{"compound": "orthorhombic SiSe2", "system": "+1% biaxial strain in the (100) plane", "method": "LDA", "electron effective mass [electron masses]": 0.55}
{"compound": "AuAg2Cu2In7", "space_group": "P2, no. 3", "system": "-2% biaxial strain in the (001) plane", "method": "r²SCAN", "volume [Å³ per atom]": 20.3}
{"compound": "Fe2Pt3Ni3", "space_group": "P4mm", "method": "MACE-MPA-0 (machine-learned potential)", "formation energy [eV per atom]": -0.15}
{"compound": "orthorhombic perovskite SrSnO3", "space_group": "Pnma, no. 62", "system": "-1% uniaxial strain along [010]", "method": "revPBE+D3(BJ)", "hole mass (harmonic mean over directions) [m_e]": 2.150}
{"compound": "KAgTa2O6", "space_group": "R32", "method": "GW (G₀W₀@PBE)", "calculated smallest direct gap [eV]": 3.460}
{"compound": "Ti4RhAl7", "space_group": "Pmmm, no. 47", "method": "r²SCAN", "density of states within about 0.4 eV of the Fermi level [states/eV per atom]": 0.594}
{"compound": "InB2N2P", "space_group": "P3m1, no. 156", "method": "GGA-PBEsol", "remark": "without LO-TO splitting", "highest zone-center phonon [cm⁻¹]": 961}
{"compound": "W4SeTe7", "space_group": "Pm", "method": "LDA", "density of states within about 0.4 eV of the Fermi level [states/eV per atom]": 0.295}
{"compound": "4H-SiC", "space_group": "P63mc, no. 186", "system": "-2.4% biaxial strain in the (0001) plane", "method": "non-SCC DFTB (tight binding)", "volume [Å³ per atom]": 10.1, "measured": "unstrained SiC (R3m): volume 10.33 Å³/atom (diffraction)"}
{"compound": "SnGe8Si", "space_group": "Cm, no. 8", "system": "-1.5% biaxial strain in the (001) plane", "method": "GGA-PBEsol", "volume [Å³ per atom]": 23.1}
{"compound": "Mn2PCl", "space_group": "P4mm", "method": "rev-vdW-DF2", "remark": "doubtful", "density of states within about 0.4 eV of the Fermi level [states/eV per atom]": 0.456}
{"compound": "SiGe", "space_group": "Cm, no. 8", "method": "PET-OMat-S (machine-learned potential)", "bulk modulus [GPa]": 72}
{"compound": "Hf2ZrTaO8", "space_group": "Pmm2, no. 25", "method": "revTPSS", "remark": "doubtful", "density of states within about 0.4 eV of the Fermi level [states/eV per atom]": 0.286}
{"compound": "KFeAsO4", "space_group": "P212121, no. 19", "method": "r²SCAN", "largest spin moment on one atom [μB]": 3.620}
{"compound": "ZnGaAlO4", "space_group": "Imma, no. 74", "method": "r²SCAN", "elastic Debye temperature [K]": 657.8}
{"compound": "EuPd4Si4", "space_group": "I4/m, no. 87", "method": "PBE+U", "magnetic moment [μB per atom]": 0.79}
{"compound": "ScGa2BN4", "space_group": "Pm, no. 6", "method": "GGA-PBE", "calculated band gap [eV]": 2.22}
{"compound": "GeSnI4", "system": "2D sheet", "method": "HSE06+D3(BJ)", "electron affinity [eV]": 3.79}
{"compound": "TiNbO4", "space_group": "Cmmm, no. 65", "method": "GGA-PBE", "remark": "doubtful: it includes the strain energy of another functional's geometry", "formation energy [eV per atom]": -2.78}
{"compound": "Cs2LiAsBr6", "space_group": "P4/mmm, no. 123", "method": "revPBE+D3(BJ)", "volume [Å³ per atom]": 32.3}
{"compound": "TiSnS2Se2", "space_group": "P3m1, no. 156", "system": "-3% biaxial strain in the (0001) plane", "method": "PBE0", "remark": "doubtful: the step to a band edge, which was taken from another method's bands, may not hold here", "calculated band gap [eV]": 1.00}
{"compound": "Ga2AlP3", "space_group": "P3m1", "system": "+0.5% biaxial strain in the (11-20) plane", "method": "LDA", "calculated band gap [eV]": 1.48}
{"compound": "Nb3SnSe2S6", "system": "2D sheet, +3% biaxial strain in its plane", "method": "GFN1-xTB (tight binding)", "density of states within about 0.2 eV of the Fermi level [states/eV per atom]": 0.793, "energy relative to the unstrained cell [meV/atom]": 10.78, "mean in-plane stress, positive in tension [N/m]": 1.636}
{"compound": "In2GaAlN4", "space_group": "Ama2, no. 40", "method": "GFN1-xTB (tight binding)", "volume [Å³ per atom]": 14.7}